Calculated properties

In the lab, Sb2O5 (C2/c) shows a volume of 11.37 Å³/atom (diffraction). According to BEEF-vdW, Sb2O5 in C2/c, monoclinic has a volume per atom of 12.2 A^3/atom.
As measured, NiF2 (P42/mnm) has a bulk modulus of 120.7 GPa (adiabatic). At the rVV10 level, rutile NiF2 in P42/mnm shows a bulk elastic modulus of 118 GPa.
In experiments on KCoF3 (Pm-3m), the volume is 13.49 Å³/atom (diffraction). At the MS2 level, perovskite KCoF3 in Pm-3m shows a volume per atom of 13.4 A^3/atom.
At the PBE level, pyrite-type RhSe2 in Pa-3, cubic shows a heat of formation of -0.40 eV per atom.
Experimentally, RuO2 (P42/mnm) has a formation enthalpy of -305.1 kJ/mol (298 K, Kubaschewski thermochemical tables). At the BLYP level, modified-fluorite RuO2 shows a heat of formation of -1.04 eV per atom.
At the revPBE+D3 level, L12 IrMn3 in Pm-3m, cubic shows a volume per atom of 12.1 A^3/atom.
Experiment gives Cr3Ga (Pm-3n) a = 4.645 Å (Cr3Si type). According to BLYP, A15 Cr3Ga in Pm-3n has a length of lattice vector a of 4.648 Å.
At the B3LYP level, half-Heusler FeNbSb shows a volume per atom of 17.6 A^3/atom.
At the G0W0@r²SCAN level, Rb2TeI6 in Fm-3m (on the r2SCAN+rVV10 structure) shows a calculated minimum direct band gap of 2.75 eV.
At the revPBE level, trirutile-type Ta2NiO6 shows a calculated minimum direct band gap of 1.54 eV.
Measurements on Ni3TeO6 (R3) find an optical gap of 2.6 eV (roughly, the onset of strong interband transitions, at 4.2 and 300 K, from optical transmittance, on a single crystal). At the revPBE+D3 level, Ni3TeO6 in R3, rhombohedral (remark: D3 may have made this false) shows a calculated minimum direct band gap of 0.61 eV.
When BeAlSiO5H (P21/c) is measured, the bulk modulus is 159 GPa (euclase, single crystal, isothermal, pressure derivative assumed 4, static compression). At the RPBE level, euclase (BeAlSiO5H) shows a bulk elastic modulus of 136 GPa.
In the lab, FeTe2 (Pnnm) shows a band gap of 0.92 eV (marcasite, polycrystal, thermal gap, from data above 600 K). At the vdW-DF-cx level, marcasite FeTe2 shows a calculated energy band gap of 0.00 eV.
According to PBEsol, perovskite ZrBaS3 has an electronic part of the relative permittivity (ε_el) of 10.2.
At the optB88-vdW level, PbFeO4B in Pnma, orthorhombic shows an elastic stiffness coefficient c33 of 146 GPa, an elastic stiffness coefficient c44 of 65.0 GPa and an elastic stiffness coefficient c66 of 31.2 GPa.
In experiments on AlPt (P213), a = 4.866 Å (FeSi type). According to LDA, FeSi-type AlPt has a length of lattice vector a of 4.834 Å.